{"formula": "wurtzite BeO", "sg": "P63mc", "lab value": "band gap 10.6 eV", "xc": "PBE0@PBE", "calculated smallest direct gap [eV]": 10.21}
{"formula": "rutile SnO₂ (1 0 0)", "sg": "P4₂/mnm", "case": "t_film = 11.9 Å", "lab value": "bulk SnO2 (P42/mnm): band gap 3.6 eV (300 K, optical)", "xc": "HSE06@PBE", "calculated smallest direct gap [eV]": 3.143}
{"formula": "wurtzite ZnSe", "lab value": "band gap 2.8 eV (wurtzite)", "xc": "HSE06@PBE", "calculated smallest direct gap [eV]": 2.338}
{"formula": "MgZnO₂", "sg": "P6̄m2", "lab value": "MgZnO2 (alloy, P63mc): band gap 4.5 eV (film)", "xc": "HSE06@PBE", "calculated smallest direct gap [eV]": 3.862}
{"formula": "InGaS₂", "sg": "R3m", "case": "2D slab, 4-layer", "xc": "HSE06@PBE", "calculated smallest direct gap [eV]": 1.590}
{"formula": "3R-MoSSe", "sg": "R3m", "xc": "HSE06", "calculated smallest direct gap [eV]": 2.033}
{"formula": "GeSiO₄ (0 0 1)", "sg": "P2₁", "case": "t_film = 14.1 Å", "xc": "PBEsol", "calculated smallest direct gap [eV]": 2.865}
{"formula": "BaSrPI", "sg": "R3m", "case": "(11-20) surface, 4.6 Å film", "xc": "HSE06@PBE", "calculated smallest direct gap [eV]": 1.981}
{"formula": "Ca₂PbO₄ (0 1 0)", "sg": "Pbam", "case": "t_film = 9.9 Å", "xc": "HSE06@PBE", "calculated smallest direct gap [eV]": 3.039}
{"formula": "GaAl₃AsSb₃ (112̄0)", "sg": "R3m", "case": "t_film = 6.5 Å", "xc": "PBE", "remark": "doubtful: the gap is so narrow that the bands may be crossed or inverted", "calculated smallest direct gap [eV]": 0.242}
{"formula": "Sn₄Se₃S₅", "sg": "Cm", "lab value": "SnS1.25Se0.75 (alloy, P-3m1): optical gap 1.71 eV (300 K, piezoreflectance)", "xc": "HSE06@PBE", "calculated smallest direct gap [eV]": 1.706}
{"formula": "SnCdTe₂ (112̄0)", "sg": "R3̄m", "case": "t_film = 4.5 Å", "xc": "PBE", "calculated smallest direct gap [eV]": 1.323}
{"formula": "LiBeBO₃", "sg": "P1̄", "xc": "PBE", "calculated smallest direct gap [eV]": 6.457}
{"formula": "Ga₃AsSb₂ (1 0 0)", "sg": "I4̄m2", "case": "t_film = 8.5 Å", "xc": "LDA", "calculated smallest direct gap [eV]": 0.401}
{"formula": "cuprite (Cu₂O)", "case": "(1 1 1)-oriented surface, t_film = 7.5 Å", "lab value": "bulk Cu2O (Pn-3m): band gap 2.2 eV (direct)", "xc": "LDA", "calculated smallest direct gap [eV]": 0.547}
{"formula": "zinc-blende CdS (1 1 0)", "case": "t_film = 4.2 Å", "lab value": "bulk CdS (zincblende, F-43m): band gap 2.4 eV (300 K, direct)", "xc": "GLLB-SC", "calculated smallest direct gap [eV]": 3.799}